Computed values

Compound, Space group, Case, Functional, Remark, Result, expt.
hexagonal CuIr, "P-6m2, hexagonal", under biaxial strain of +1.5% in the (0001) plane, DFT-PBEsol, -, unit-cell edge length a 2.694 Å; c-axis lattice parameter 4.225 Å; density ρ 16.00 g/cc; mean NN distance 2.623 Å; minimum distance from Cu to its nearest neighbors 2.623 Å; distance from Cu to its farthest first-shell neighbor 2.694 Å, -
Cu3Au-type Pt3V, -, under biaxial strain of -0.5% in the (111) plane, DFT-PBE, -, unit-cell edge length a 3.909 Å; density ρ 17.69 g/cc; mean NN distance 2.756 Å; minimum distance from Pt to its nearest neighbors 2.756 Å; distance from Pt to its farthest first-shell neighbor 2.772 Å; strain component in the direction normal to (111) 0.361 %, unstrained Pt3V (Pm-3m): a = 3.879 Å (diffraction)
MgScGaSnN4, Pm, +2.4% biaxial strain in the (100) plane, DFT-PBEsol, -, unit-cell edge length a 5.218 Å; b 3.450 Å; c-axis lattice parameter 6.045 Å; density ρ 4.787 g/cc; mean NN distance 2.027 Å; minimum distance from N to its nearest neighbors 1.938 Å, -
hexagonal Ga2Co3Ho, "P6/mmm, hexagonal", -, DFT-PBE, -, unit-cell edge length a 8.948 Å; c-axis lattice parameter 3.837 Å, -
tetragonal Al3Ag, "P4/mmm, tetragonal", under biaxial strain of -1% in the (001) plane, DFT-PBE, -, unit-cell edge length a 2.860 Å; c-axis lattice parameter 8.056 Å; density ρ 4.759 g/cc; mean NN distance 2.851 Å; minimum distance from Al to its nearest neighbors 2.849 Å; distance from Al to its farthest first-shell neighbor 2.860 Å, -
orthorhombic TiLa2O5, -, under biaxial strain of -1% in the (001) plane, DFT-PBEsol, -, unit-cell edge length a 10.85 Å; b 3.863 Å; c-axis lattice parameter 11.51 Å; density ρ 5.585 g/cc; mean NN distance 2.065 Å; minimum distance from La to its nearest neighbors 2.373 Å, "TiLa2O5 (Pnma): a = 11.009, b = 3.943, c = 11.406 Å (diffraction, on the paper's own axes); unstrained TiLa2O5 (Pnma): density 5500 kg/m³"
rhombohedral FeLiC2O6, "R32, rhombohedral", -, DFT-PBE, -, unit-cell edge length a 4.633 Å; c-axis lattice parameter 16.24 Å; density ρ 3.017 g/cc; mean NN distance 1.469 Å, -
MnCdTe2, R3m, -, DFT-PBEsol, not the ground state, unit-cell edge length a 4.522 Å; c-axis lattice parameter 21.86 Å; density ρ 5.438 g/cc; mean NN distance 2.723 Å; minimum distance from Te to its nearest neighbors 2.682 Å; distance from Te to its farthest first-shell neighbor 2.810 Å, -
tetragonal Pd4Se, "P-421c, tetragonal", -, DFT-r2SCAN, -, unit-cell edge length a 5.278 Å; c-axis lattice parameter 5.696 Å; density ρ 10.56 g/cc; mean NN distance 2.472 Å; minimum distance from Pd to its nearest neighbors 2.472 Å; distance from Pd to its farthest first-shell neighbor 3.141 Å, "a = 5.232, c = 5.647 Å (tetragonal), density 10.74 g/cm³ (pycnometry)"
monoclinic ordered TiNiGe0.5Si1.5, "Pm, monoclinic", uniaxial strain ∥ [100]: -2%, DFT-PBE, -, unit-cell edge length a 5.792 Å; b 2.938 Å; c-axis lattice parameter 6.613 Å; density ρ 5.459 g/cc; mean NN distance 2.405 Å; minimum distance from Ni to its nearest neighbors 2.281 Å, -
monoclinic TaAlO4, "C2/c, monoclinic", -, DFT-PBEsol, -, unit-cell edge length a 6.330 Å; b 10.01 Å; c-axis lattice parameter 4.721 Å; density ρ 7.971 g/cc; mean NN distance 1.858 Å; angle β between the conventional lattice vectors a and c 130.8 degrees, "TaAlO4 (alumotantite, Pbcn): density 7.47 g/cm³"
Li4SrSe2Br2, P4/mmm, -, DFT-PBE, -, unit-cell edge length a 4.555 Å; c-axis lattice parameter 11.32 Å; density ρ 3.063 g/cc; mean NN distance 2.645 Å; minimum distance from Br to its nearest neighbors 2.870 Å; distance from Br to its farthest first-shell neighbor 3.221 Å, -
Cd3SeTe2, I-4m2, -1.6% biaxial strain in the (001) plane, DFT-PBEsol, -, unit-cell edge length a 4.435 Å; c-axis lattice parameter 19.41 Å; density ρ 5.841 g/cc; mean NN distance 2.725 Å; minimum distance from Se to its nearest neighbors 2.660 Å; distance from Se to its farthest first-shell neighbor 2.660 Å, -
tetragonal VHf2SiO8, "P-4m2, tetragonal", at 1.5 GPa, DFT-PBE, -, unit-cell edge length a 3.420 Å; c-axis lattice parameter 10.62 Å; density ρ 7.540 g/cc; average nearest-neighbor distance at the 4-coordinate V site 1.923 Å, -
PtCu3As2, P-4m2, -, DFT (LDA), -, unit-cell edge length a 3.822 Å; c-axis lattice parameter 5.841 Å; density ρ 10.43 g/cc; mean NN distance 2.434 Å, -
orthorhombic NiCoFe14, "Cmmm, orthorhombic", under biaxial strain of +2% in the (001) plane, DFT-PBEsol, -, unit-cell edge length a 5.704 Å; b 8.082 Å; c-axis lattice parameter 7.795 Å; density ρ 8.312 g/cc; mean NN distance 2.410 Å; minimum distance from Co to its nearest neighbors 2.399 Å, -
monoclinic PtHfTe4, "P2/m, monoclinic", -, r2SCAN+D3(BJ), -, unit-cell edge length a 6.442 Å; b 4.005 Å; c-axis lattice parameter 6.743 Å; density ρ 8.440 g/cc; mean NN distance 2.755 Å; angle β between the conventional lattice vectors a and c 91.35 degrees, -
monoclinic SbSI, "P21/m, monoclinic", -, PBE+D3(BJ), -, unit-cell edge length a 9.297 Å; b 4.049 Å; c-axis lattice parameter 10.09 Å; density ρ 4.910 g/cc; mean NN distance 2.723 Å; angle β between the conventional lattice vectors a and c 90.95 degrees, SbSI (phase not stated): density 5.23 g/cm³
trigonal ordered In0.5Ga0.5Sb, "P3m1, trigonal", under biaxial strain of -1% in the (0001) plane, DFT-PBEsol, -, unit-cell edge length a 4.398 Å; c-axis lattice parameter 7.375 Å; density ρ 5.753 g/cc; mean NN distance 2.683 Å; minimum distance from In to its nearest neighbors 2.754 Å; distance from In to its farthest first-shell neighbor 2.809 Å, -
trigonal Ge3N4, "P31c, trigonal", under biaxial strain of -2.4% in the (0001) plane, DFT-PBE, -, unit-cell edge length a 8.098 Å; c-axis lattice parameter 6.096 Å; density ρ 5.256 g/cc; mean NN distance 1.832 Å; minimum distance from N to its nearest neighbors 1.821 Å; distance from N to its farthest first-shell neighbor 1.856 Å, "unstrained Ge3N4 (α, P31c): a = 8.202, c = 5.941 Å, density 5.25 g/cm³"
monoclinic ordered PtNiSi0.5Ge1.5, "Pm, monoclinic", under biaxial strain of -3% in the (001) plane, DFT-PBEsol, -, unit-cell edge length a 5.283 Å; b 3.445 Å; c-axis lattice parameter 6.160 Å; density ρ 11.16 g/cc; mean NN distance 2.351 Å; minimum distance from Ge to its nearest neighbors 2.295 Å, -
monoclinic VZr3Hf2N6, "C2, monoclinic", uniaxial strain ∥ [010]: +1.5%, DFT-r2SCAN, -, unit-cell edge length a 5.498 Å; b 9.738 Å; c-axis lattice parameter 5.471 Å; density ρ 9.204 g/cc; mean NN distance 2.228 Å; minimum distance from Hf to its nearest neighbors 2.205 Å, -
cubic ordered AlAs0.5Sb0.5, "F-43m, cubic", -, DFT-PBEsol, -, unit-cell edge length a 11.86 Å; density ρ 3.995 g/cc; mean NN distance 2.529 Å; minimum distance from Al to its nearest neighbors 2.496 Å; distance from Al to its farthest first-shell neighbor 2.638 Å, -
Ba3ZrTi2O9, P4mm, -, DFT-PBEsol, -, unit-cell edge length a 4.064 Å; c-axis lattice parameter 12.17 Å; density ρ 6.138 g/cc; mean NN distance 2.151 Å; minimum distance from Ba to its nearest neighbors 2.791 Å; distance from Ba to its farthest first-shell neighbor 3.027 Å, -
AlSb, -, two-dimensional (2D) nanosheet, DFT-PBEsol, -, unit-cell edge length a 3.427 Å; mean NN distance 2.790 Å; distance between the outermost atomic planes 5.933 Å; minimum distance from Al to its nearest neighbors 2.769 Å; distance from Al to its farthest first-shell neighbor 2.812 Å, -
orthorhombic WP, -, uniaxial strain ∥ [100]: -1%, DFT-PBE, -, unit-cell edge length a 5.697 Å; b 3.275 Å; c-axis lattice parameter 6.276 Å; density ρ 12.19 g/cc; mean NN distance 2.467 Å; minimum distance from W to its nearest neighbors 2.467 Å, "WP (MnP-type orthorhombic, Pnma): a = 5.722, b = 3.243, c = 6.211 Å (300 K, Pnma setting, powder X-ray diffraction, on the paper's own axes); unstrained WP (MnP-type, Pnma): density 12.3 g/cm³"
HfTi3Si3Ge, Pm, +3.6% biaxial strain in the (010) plane, DFT-PBE, -, unit-cell edge length a 5.294 Å; b 3.608 Å; c-axis lattice parameter 6.928 Å; density ρ 6.011 g/cc; mean NN distance 2.554 Å; minimum distance from Ti to its nearest neighbors 2.570 Å, -
trigonal MoZrN2, "P-3m1, trigonal", -, DFT-PBE, -, unit-cell edge length a 2.967 Å; c-axis lattice parameter 5.831 Å; density ρ 8.040 g/cc; mean NN distance 2.226 Å, -
rhombohedral Pb5C4Ge, "R3m, rhombohedral", at 2 GPa, DFT-PBEsol, -, unit-cell edge length a 3.792 Å; c-axis lattice parameter 48.69 Å; density ρ 9.503 g/cc; mean NN distance 2.315 Å; minimum distance from Pb to its nearest neighbors 2.246 Å; distance from Pb to its farthest first-shell neighbor 2.315 Å, -
orthorhombic ordered In0.25Al0.75P0.5As0.5, "Pmm2, orthorhombic", under biaxial strain of +3% in the (010) plane, DFT-PBEsol, -, unit-cell edge length a 4.126 Å; b 3.948 Å; c-axis lattice parameter 11.68 Å; density ρ 3.557 g/cc; mean NN distance 2.458 Å; minimum distance from Al to its nearest neighbors 2.416 Å, -
ZrNiSi2, Pmn21, -3% uniaxial strain along [001], DFT-PBE, -, unit-cell edge length a 3.902 Å; b 5.777 Å; c-axis lattice parameter 5.071 Å; density ρ 5.987 g/cc; mean NN distance 2.465 Å; minimum distance from Ni to its nearest neighbors 2.389 Å, -
monoclinic ordered Sn0.75Si0.25O2, "C2/m, monoclinic", under biaxial strain of -1% in the (001) plane, DFT-r2SCAN, -, unit-cell edge length a 9.027 Å; b 6.104 Å; c-axis lattice parameter 4.721 Å; density ρ 6.539 g/cc; mean NN distance 1.894 Å; minimum distance from Sn to its nearest neighbors 1.998 Å, -